First-principles data

| crystal | symmetry | theory | remark | formation energy from the elements [eV per atom] | lab value |
|---|---|---|---|---|---|
| YRhF₆ | R3̄ | rev-vdW-DF2 | doubtful: it relaxed to a cell whose proportions differ from the given one's by over 8% | -2.8 | - |
| Nb₂VAu₂ | I4/mmm | LDA | - | -0.1 | - |
| Ba₄Sc₄AsP₃ | I4mm | MS-PBEl | doubtful: it includes the strain energy of another functional's geometry | -1.0 | - |
| LaAuAl₃ | I4mm | PBEsol | - | -0.7 | - |
| Ag2SnF6 | P-31m | PBEsol | - | -1.8 | - |
| gallium nitride (GaN) | P4₂/mnm | LDA | - | -0.6 | GaN (P63mc): formation enthalpy -160 kJ/mol (298 K, thermochemical tables) |
| ScIn2N3 | P3m1 | PBEsol | - | -0.6 | - |
| niobium indium carbide MAX phase | - | LDA | - | -0.5 | - |
| Rb2ZrBr6 | Fm-3m | PET-MAD-S 1.6 (machine-learned potential) | - | -2.0 | - |
| HfPt₆Si₄ | P6̄m2 | PET-OMat-S (machine-learned potential) | - | -0.8 | - |
| TaW₃Ru₂ | Cmm2 | LDA | doubtful: it includes the strain energy of another functional's geometry | 0.1 | - |
| RbNaZn₂As₂ | P3̄m1 | PBEsol+D3 | - | -0.4 | - |
| KIn₃Br₄ | Cmmm | rev-vdW-DF2 | - | -1.2 | - |
| IrCu | P4/nmm | PET-OMAD-S (machine-learned potential) | - | 0.0 | - |
| In5GaAs2P2Sb2 | C2 | LDA | - | -0.2 | - |
| YAlC | Cmcm | r2SCAN+D3(BJ) | - | -0.6 | - |